Q: What does r²SCAN+SOC give for a sodium-for-titanium substitution (Na_Ti) (6-fold site) in titanium monoxide (TiO) (space group P-62m, #189) (1-in-18 replacement)?
A: The substitution energy is 1.81 eV.

Task: estimate the HSE06 result for AlPd₈Fe₂(100) surface (space group C2/m, #12) (6.6 Å thick film).
Answer: magnetic moment per atom 0.76 Bohr magnetons per atom

Task: estimate the HSE12 result for ordered PbSe₀.₅Te₀.₅ (space group P2/m, #10).
Answer: calculated Eg^dir 0.990 eV
When PbSe0.5Te0.5 (alloy, Fm-3m) is measured, the band gap is 0.3 eV (300 K, optical gap).

Task: estimate the r²SCAN+D3(BJ) result for the (11-20) surface of FrYO2 (space group P63/mmc) (3.5 Å film).
Answer: surface energy γ 0.59 J/m²